Calculated properties

1. As2 Cd4 Cs1 I3 [P-4m2]: HSE06 calculated band gap 1.73 eV
2. Cr2 Fe1 Se4 [C2/m]: r²SCAN calculated band gap 0.44 eV
3. InGaAl2Sb4 [R3m], start: r²SCAN: GW (G₀W₀@r²SCAN) calculated band gap 0.85 eV
4. LiPdH [I41md]: PBEsol calculated band gap 0.00 eV
5. Cl2 Hg1 Pb1 Se1 [Cmcm]: HSE06 calculated band gap 2.38 eV
6. Ag1 C4 N3 [Fdd2]: DD-r²SCANH with spin-orbit coupling calculated band gap 5.98 eV
7. ZnGeSiO5 [C2/c]: HSE06 calculated band gap 5.00 eV
8. SrGeO3 [Pm-3m]: HSE06 calculated band gap 2.01 eV [experimental value: band gap 2.7 eV (cubic perovskite)]
9. Na1 O3 S2 [C2]: HSE06 calculated band gap 4.50 eV
10. Li1 Nd3 S3 Se4 Si1 [P6<sub>3</sub>]: HSE06 (remark: 4f levels left out) calculated band gap 3.11 eV
11. In1 O6 Rh1 Sr3 [R-3c]: HSE06 calculated band gap 3.36 eV
12. Ag1 Bi1 Li2 Se3 [Cc]: HSE06 calculated band gap 1.76 eV